Computed values

With WC, we obtain for ε-iron (spins 120° spiral) (remark: doubtful: it includes the strain energy of another functional's geometry) an energy relative to the FM-initialized state of 0.004 meV per Fe atom. With B1WC, we obtain for monoclinic AgHgInTe3 (space group Cm) (Cm order with 57% unlike pairs) (remark: doubtful: it includes the strain energy of another functional's geometry) an E − E(Cm order, 71% unlike pairs) of 8.612 meV atom⁻¹. With DFT-r2SCAN, we obtain for orthorhombic Ir2Pd2CoNi3Si4 (space group Fmm2) (C2 order) a volume of 12 Å^3/atom. Calculations on Na2YBiO4 (space group P2/m) with MACE-MPA-0 (machine-learned potential) yield a formation energy per atom of -2.2 eV atom⁻¹. With rev-vdW-DF2, we obtain for tetragonal Co8Li3ZnGe4 (space group I4/mmm) an electronic DOS in a window of about ±0.4 eV centered on the Fermi energy of 0.628 states/eV per atom. Calculations on rhombohedral KInCl3 (space group R-3) with SevenNet-l3i5 (machine-learned potential) yield a shear modulus (VRH average) of 4.70 GPa, a Hill Young's modulus E_H of 12.77 GPa, an elastic stiffness coefficient c11 of 23.11 GPa, an elastic stiffness coefficient c12 of 13.95 GPa, an elastic stiffness coefficient c13 of 10.90 GPa and an elastic stiffness coefficient c33 of 19.97 GPa. With DFT-r2SCAN, we obtain for rhombohedral NiCdF6 (space group R-3) a computed lowest direct band-gap energy E_dir of 2.032 eV. With PET-OMat-S (machine-learned potential), we obtain for cubic Ga4P3N (space group Pm-3m) (on the lattice of Ga4As3N) an incompressibility of 49 GPa. With DFT-PBEsol, we obtain for CuGa4MnSe8 (space group R3m) (on the lattice of CuIn4MnSe8) an electronic DOS in a window of about ±0.4 eV centered on the Fermi energy of 0.265 states/eV per atom, a spin polarization near the Fermi level of 24.91 % and a maximum atom-resolved spin moment of 3.731 μ_B. With r²SCAN+rVV10, we obtain for orthorhombic SnGe2SSe2 (space group Imm2) (remark: doubtful: it includes the strain energy of another functional's geometry) a formation energy per atom of -0.3 eV atom⁻¹. With DFT-r2SCAN, we obtain for tetragonal V5MnFe4 (space group P4/mmm) (remark: doubtful) a magnetic moment per atom of 0.4 μ_B/atom. With SevenNet-0 (machine-learned potential), we obtain for trigonal Cs2MoI6 (space group P-3m1) (remark: without LO-TO splitting) an ω_max(Γ) of 151 cm^-1. With HSE06+D3(BJ), we obtain for trigonal ordered GaTe0.5Se0.5 (space group P-3m1) a computed lowest direct band-gap energy E_dir of 1.321 eV and a m_h* (harmonic average over directions) of 0.273 m_e. Experimentally, GaTe0.5Se0.5 (alloy, monoclinic, C2/m) has a band gap of 1.8 eV (nanostructure, photoluminescence). Calculations on tetragonal BeAg2GeO4 (space group I-4) with r²SCAN0 yield a computed VBM–CBM gap of 3.3 eV. With DFT-PBEsol, we obtain for c-boron nitride (+2.4% shear strain between [110] and [001]) a strong optical absorption onset E_onset at 10 μm⁻¹ of 8.704 eV, a reflectance at 589 nm of 13.99 %, a refractive index at 589 nm of 2.195, an extinction coefficient at 589 nm of 0.000, a refractive index at 193 nm of 2.491 and an extinction coefficient at 193 nm of 0.000. When unstrained BN (zinc blende, F-43m) is measured, the refractive index is 2.1 (300 K, infrared). Calculations on TiZnAl (space group P63/mmc) (-2% uniaxial strain along [1-100]) with DFT-HSE06 (remark: doubtful) yield an electronic DOS in a window of about ±0.2 eV centered on the Fermi energy of 0.218 states/eV per atom. Calculations on tetragonal Ti2FeRuCo2Al2 (space group P-4m2) with DFT-HSE06 (remark: doubtful) yield a computed VBM–CBM gap of 1.1 eV. Calculations on orthorhombic Al3P2Sb (space group Immm) (on the lattice of Al3As2Sb) with DFT-PBEsol yield a computed VBM–CBM gap of 0.0 eV. Calculations on orthorhombic CrWN2 (space group Pmm2) (+0.8% biaxial strain in the (001) plane) with r²SCAN+rVV10 yield an electronic DOS in a window of about ±0.2 eV centered on the Fermi energy of 0.653 states/eV per atom and a mean carrier speed at the Fermi energy of 3.247 10⁵ m/s. With DFT (LDA), we obtain for orthorhombic C4H6N2Te2Ge (space group Pmmn) a computed lowest direct band-gap energy E_dir of 2.771 eV. With vdW-DF-cx, we obtain for orthorhombic tungsten diphosphide (space group Cmc2_1) (+2.4% shear strain between [100] and [001]) an electronic DOS in a window of about ±0.2 eV centered on the Fermi energy of 0.178 states/eV per atom. With DFT-r2SCAN, we obtain for orthorhombic strontium titanate (space group Imma) a volume of 12 Å^3/atom. Experiment gives SrTiO3 (Pm-3m) a volume of 11.85 Å³/atom (diffraction). Calculations on Sr2NiCuAs2 (space group P-6m2) with DFT-HSE06 yield a formation energy per atom of -0.9 eV atom⁻¹. Calculations on D022 NbPd3 (space group I4/mmm) with PET-MAD-S 1.6 (machine-learned potential) yield a volume of 15 Å^3/atom. Experiment gives it a volume of 14.90 Å³/atom (diffraction). With DFT-r2SCAN, we obtain for trigonal SrFeCr2O8 (space group P-3m1) (+2% uniaxial strain along [11-20]) an electronic DOS in a window of about ±0.4 eV centered on the Fermi energy of 0.248 states/eV per atom, a spin polarization near the Fermi level of -99.35 %, a maximum atom-resolved spin moment of 3.778 μ_B, a strain-induced change in total energy of 1.164 meV atom⁻¹ and a tension-positive uniaxial stress of 1.341 GPa. With rev-vdW-DF2, we obtain for monoclinic OsHBr2Cl4 (space group C2/m) (-1% biaxial strain in the (100) plane) a volume of 24 Å^3/atom. With PET-MAD-S 1.6 (machine-learned potential), we obtain for tetragonal ordered Ba2.5Sr0.5LaZn4 (space group I4/mmm) a shear modulus (VRH average) of 16.41 GPa, a Hill Young's modulus E_H of 41.46 GPa, an elastic stiffness coefficient c11 of 53.10 GPa, an elastic stiffness coefficient c12 of 15.24 GPa, an elastic stiffness coefficient c13 of 19.44 GPa and an elastic stiffness coefficient c33 of 48.22 GPa. With DFT (LDA), we obtain for orthorhombic Pb3ZnHg2Te6 (space group Cmmm) an electronic DOS in a window of about ±0.4 eV centered on the Fermi energy of 0.354 states/eV per atom. With DFT-r2SCAN, we obtain for cubic WAg (space group Pm-3m) (at 12 GPa) (remark: without LO-TO splitting) an ω_max(Γ) of 177 cm^-1. With DFT-PBEsol, we obtain for monoclinic CaP4 (space group P2_1/c) a θ_D from the mean sound velocity of 357.3 K. Calculations on tetragonal Ni5LiP (space group P4/mmm) (+4.5% uniaxial strain along [110], other dimensions held) with DFT (LDA) yield an electronic DOS in a window of about ±0.2 eV centered on the Fermi energy of 1.187 states/eV per atom and a maximum atom-resolved spin moment of 0.000 μ_B. Calculations on rhombohedral AgRbSn2O3 (space group R-3m) with DD-PBE0 yield a computed lowest direct band-gap energy E_dir of 1.487 eV and a 50th-percentile optical transition energy of 4.668 eV.